{"formula": "4H-SiC", "sg": "P63mc", "xc": "PW91", "computed bandgap [eV]": 2.27, "expt.": "band gap = 3.26 eV (4H, below 5 K)"}
{"formula": "ordered In₀.₅Al₀.₅Sb", "sg": "P3m1", "case": "-1.5% biaxial strain parallel to (0001), zero out-of-plane strain", "xc": "WC", "computed bandgap [eV]": 0.57}
{"formula": "PtS₂ (platinum(IV) sulfide)", "case": "atomically thin sheet", "xc": "HSE06@PBE", "computed bandgap [eV]": 2.63}
{"formula": "Pb₃SnO₄", "sg": "P4mm", "xc": "HSE03", "computed bandgap [eV]": 1.46}
{"formula": "MgCl2", "sg": "Pmma", "xc": "GW (G0W0@PBE)", "computed bandgap [eV]": 7.05, "expt.": "MgCl2 (R-3m): band gap = 9.2 eV"}
{"formula": "YScSi2O7", "sg": "C2/c", "case": "C2 order with 33% unlike pairs", "xc": "HSE03", "computed bandgap [eV]": 6.22}
{"formula": "Na₃BN₂", "sg": "P2₁/c", "case": "ε_biax = +0.8% in the (100) plane", "xc": "HSE06@PBE", "computed bandgap [eV]": 2.84}
{"formula": "YScInN₃", "sg": "Imm2", "xc": "r²SCAN+rVV10", "computed bandgap [eV]": 1.59}
{"formula": "HfGeO₄ (hafnium germanate)", "sg": "P-4m2", "xc": "GW (G0W0@PBE)", "computed bandgap [eV]": 1.96}
{"formula": "Zr3Te2S", "sg": "R32", "case": "+1.6% biaxial strain in the (0001) plane, other dimensions held", "xc": "BLYP", "computed bandgap [eV]": 0.00}
{"formula": "TaMoW₂CN₃", "sg": "P3m1", "xc": "WC", "computed bandgap [eV]": 0.00}
{"formula": "LaScO₃ (lanthanum scandate)", "sg": "P3m1", "xc": "HSE03", "computed bandgap [eV]": 4.91, "expt.": "LaScO3 (Pnma): band gap = 6.0 eV (onset of optical conductivity)"}